crystal & experimental value & method & bulk modulus [GPa] \\
\hline
cubic zinc dioxide & ZnO2 (Pa-3): bulk modulus 174 GPa (nanostructure, compression to 36 GPa at room temperature) & r²SCAN & 164 \\